Computed values

Formula	Symmetry	System	Method	Remark	Result	experiment
HfNbCN	P4/mmm	-	r²SCAN	-	enthalpy of formation -1.25 eV atom⁻¹	-
orthorhombic gold dioxide	Cmcm	-	vdW-DF	-	enthalpy of formation 0.20 eV atom⁻¹	-
tetragonal ordered Si0.5Ge0.5	I-4m2	-	GFN1-xTB (tight binding)	-	average volume per atom 17.9 Å³ per atom	-
8H-SiC	P63mc	+0.75% biaxial strain in the (0001) plane	Tersoff (force field)	-	strain-induced change in total energy 2.131 meV/atom; avg. in-plane stress (+ = tension) 4.327 GPa	-
Pb2ZrTiO6	P4mm	-2.4% biaxial strain in the (110) plane	PET-MAD-S 1.6+D3(BJ) (machine-learned potential)	-	average volume per atom 13.1 Å³ per atom	-
CaBe2As2	P-3m1	-1% uniaxial strain along [0001]	r²SCAN	-	average lateral strain 0.181 %	-
tetragonal perovskite lead(II) titanate	-	-	GGA-PBEsol	doubtful; without LO-TO splitting	highest Γ-point phonon frequency 652 cm^-1	highest zone-centre phonon 794 cm⁻¹ (tetragonal, single crystal, A1(LO3) mode, Raman)
orthorhombic TaTiSiGe	Pmm2	-	GGA-PBEsol	-	enthalpy of formation -0.40 eV atom⁻¹	-
tetragonal TaVC2	P4/mmm	-	GGA-PBE	-	D(E) averaged from about 0.2 eV below to about 0.2 eV above EF 0.493 states/eV per atom; Fermi velocity averaged over the Fermi surface 5.294 10⁵ m/s	-
Ag4In	P-6m2	-	r2SCAN+rVV10	-	enthalpy of formation 0.03 eV atom⁻¹	-
Si3Ge2Sn	Imm2	-1% biaxial strain in the (001) plane	GGA-PBE	-	average volume per atom 23.5 Å³ per atom	-
rhombohedral SnAl2GeO6	R3	+2.4% equibiaxial strain in (0001)	PBE+D3(BJ)	-	electron band mass 0.71 m₀	-
Zr4C3N	R-3m	+0.8% biaxial strain in the (10-10) plane	GGA-PBE	-	length of lattice vector a 3.313 Å; c-axis lattice parameter 32.68 Å; density ρ 6.616 g/cc; average nearest-neighbour interatomic distance 2.320 Å; minimum first-shell distance around Zr 2.297 Å; maximum first-shell bond length around zirconium 2.399 Å	-
cubic elpasolite cesium lanthanum lithium bromide	-	-	r²SCAN	-	calculated direct band gap 4.658 eV	-
monoclinic YInSc2Al2N6	C2	-1.6% axial strain in the [010] direction	GGA-PBE	-	calculated energy band gap 1.51 eV	-
filled skutterudite LaFe4P12	-	-0.8% axial strain in the [111] direction	GGA-PBE	-	average volume per atom 14.1 Å³ per atom	unstrained LaFe4P12 (Im-3): volume 14.13 Å³/atom (diffraction)
HfNbO4	P21/c	-	GGA-PBEsol	-	average volume per atom 12.0 Å³ per atom	-
hexagonal ordered W0.5Mo0.5S2	P-6m2	-2% axial strain in the [11-20] direction	optB88-vdW	-	average volume per atom 18.2 Å³ per atom	-
Co2NiGe6	P-3m1	at 9 GPa	DFT-LDA	-	average volume per atom 13.6 Å³ per atom	-
orthorhombic W3GeSi5	Fmm2	-2% axial strain in the [001] direction	WC	-	average volume per atom 13.6 Å³ per atom	-
trigonal MgZn5O6	P-3m1	-1% axial strain in the [11-20] direction	GGA-PBE	-	average volume per atom 10.1 Å³ per atom	-
cubic Ru7Pt	Im-3m	-	DFT-LDA	-	maximum atom-resolved spin moment 0.000 μ_B	-
orthorhombic Li2Sn2O5	Ccc2	+0.5% axial strain in the [010] direction	rigid-ion Morse (force field)	-	strain-induced change in total energy 0.054 meV/atom; axial stress under uniaxial loading (tensile positive) 0.227 GPa	-
trigonal ordered Bi2Se0.5S0.5	P-3m1	-	optB88-vdW	-	D(E) averaged from about 0.4 eV below to about 0.4 eV above EF 0.461 states/eV per atom	-
Ca3Zr2O7	I4/mmm	-	GGA-PBE	-	calculated direct band gap 3.444 eV	-
CoZnO2	Cm	-3% biaxial strain in the (001) plane	MACE-MPA-0 (machine-learned potential)	-	average volume per atom 12.1 Å³ per atom	-
InGaSc2N4	P-42m	-	rSCAN	-	calculated energy band gap 1.92 eV	-
hexagonal Ti4ZnSnN2	P-6m2	+1% equibiaxial strain in (0001)	DFT-LDA	-	lattice strain Δd/d0 of the (0001) planes -0.811 %	-
trigonal IrCu2	P-3m1	-	CHGNet 0.3.0 (machine-learned potential)	without LO-TO splitting	highest Γ-point phonon frequency 229 cm^-1	-
rhombohedral YInN2	R-3m	-	PET-OMAD-S+D3(BJ) (machine-learned potential)	without LO-TO splitting	highest Γ-point phonon frequency 565 cm^-1	-
rhombohedral InAlAsSb	R3m	-	GGA-PBE	-	enthalpy of formation -0.23 eV atom⁻¹	-
orthorhombic TiTaGe2	Pmm2	-2% equibiaxial strain in (100)	GGA-PBEsol	doubtful	strain-induced change in total energy 7.568 meV/atom	-